Computed values

| crystal | space group | case | functional | remark | result | measured |
|---|---|---|---|---|---|---|
| YAu2Si2 | I4/mmm | - | HSE06 hybrid DFT | - | V/N 18.3 A^3/atom | - |
| ScBrI2 | C2/m | external pressure of 3 GPa | HSE06+D3 | - | lowest zone-center optical phonon frequency (negative if imaginary) 44.98 1/cm | - |
| Mo2S2SeTe | P3m1 | - | r2SCAN meta-GGA | doubtful: it includes the strain energy of another functional's geometry | formation energy -0.49 eV/atom | - |
| Ta2Mn3Be | R-3m | - | MACE-MPA-0 (machine-learned potential) | - | V/N 12.6 A^3/atom | - |
| oxygen | Cmme | - | r²SCAN+D3(BJ) | - | V/N 11.8 A^3/atom | - |
| AgZrZn2 | P4/mmm | - | SOGGA | - | formation energy -0.19 eV/atom | - |
| Cr4C5 | I4/m | - | MACE-MPA-0 (machine-learned potential) | - | V/N 8.6 A^3/atom | - |
| Ga2NP | P3m1 | - | DFT (PBEsol) | - | V/N 15.5 A^3/atom | - |
| TiNbCo2NiAl | C2/m | - | SG4 | doubtful: the cell and its end members may not have kept one structure | ΔE_mix vs. Cmmm Ti2Co2NiAl and Cmmm Nb2Co2NiAl 27.81 meV/atom | - |
| MgHf3C4 | Pm-3m | - | WC | - | formation energy -0.41 eV/atom | - |
| GaAlTe3 | Cmc2_1 | - | DFT-LDA | - | V/N 28.3 A^3/atom | - |
| ScNiC2 | Amm2 | - | DFT-LDA | - | formation energy -0.40 eV/atom | - |
| RbMgP3O6 | R3 | - | PBEsol+D3 | - | electron effective mass m* 1.34 m_0 | - |
| SrCaCd4Se6 | C2 | - | DFT (PBEsol) | doubtful | static relative permittivity 44.2 | - |
| InGaAl2Sb3As | Cm | - | DFT (PBEsol) | - | V/N 28.6 A^3/atom | - |
| α-titanium | - | under uniaxial strain of -1% in the [0001] direction | DFT (PBEsol) | - | V/N 16.7 A^3/atom | unstrained Ti (P63/mmc): volume = 17.66 Å³/atom (diffraction) |
| diamond cubic elemental tin | - | +2.25% [110]/[001] shear strain | optB88-vdW | - | density of states N(E) averaged over approximately EF ± 0.2 eV 0.089 states/eV per atom; strain energy Es 1.340 meV/atom; shear stress σs 0.523 GPa | - |
| ReSSe | F-43m | - | HISS | - | computed electronic band gap 1.35 eV | ReSSe (alloy, P-1): optical gap = 1.39 eV (exciton peak in optical absorption) |
| hafnium trialuminide | Pm-3m | external pressure of 12 GPa | HISS | - | V/N 15.3 A^3/atom | - |
| SnB2O3F2 | P31m | - | r2SCAN meta-GGA | - | orientationally averaged effective hole mass (harmonic average) 1.540 m_0 | - |
| vanadium(IV) sulfide | P6_3mc | - | optB86b-vdW | not the ground state; doubtful | density of states N(E) averaged over approximately EF ± 0.2 eV 0.793 states/eV per atom | - |
| SbNS | P2_1/c | - | rVV10 | - | electron effective mass m* 0.63 m_0 | - |
| ScIn2N3 | P3m1 | +2% equibiaxial strain in (0001), other strain components zero | HSE06 hybrid DFT | - | computed lowest direct band-gap energy E_dir 1.506 eV | - |
| Sc3Pd2Au | P4/mmm | keeping the Sc3Pd2Ni lattice | HSE06 hybrid DFT | - | computed electronic band gap 0.00 eV | - |
| ScZrRhCu | F-43m | external pressure of 3 GPa | r2SCAN meta-GGA | - | unit cell dimension a 6.458 Å; mass per unit volume 7.465 g/cc; mean nearest-neighbor separation 2.796 Å; minimum first-shell distance around Zr 2.796 Å; longest Zr bond length in the first coordination shell 2.796 Å; (V − V0)/V0 -2.086 % | - |
| ditungsten trioxide | R-3c | - | HSEsol+SOC | - | V/N 10.3 A^3/atom | - |
| Sn3HgS4 | Cmmm | - | PET-OMat-S (machine-learned potential) | without LO-TO splitting | highest phonon wavenumber at q = 0 (without LO–TO splitting) 217 1/cm | - |
| La2CoSn | R3m | - | HSE06 hybrid DFT | without LO-TO splitting | highest phonon wavenumber at q = 0 (without LO–TO splitting) 190 1/cm | - |
| Sn2Ge3S2Se3 | R3m | - | BEEF-vdW | doubtful: the gap is so narrow that the bands may be crossed or inverted | computed electronic band gap 0.13 eV | - |
| AgInGeSe4 | I-4 | under uniaxial strain of +1.5% in the [001] direction | DD-r²SCANH | - | computed electronic band gap 2.12 eV | unstrained AgInGeSe4 (tetragonal): band gap = 1.58 eV |
| CdZn4S4Te | R3m | - | optB88-vdW | doubtful: the gap is so narrow that the bands may be crossed or inverted | computed lowest direct band-gap energy E_dir 0.106 eV | - |
| Mg2SiO4 | I-42d | - | HSE06 hybrid DFT | - | computed lowest direct band-gap energy E_dir 6.365 eV | Mg2SiO4 (forsterite, Pnma): optical gap = 7.5 eV (single crystal, onset of absorption, possibly excitonic, band gap may be higher, optical transmission) |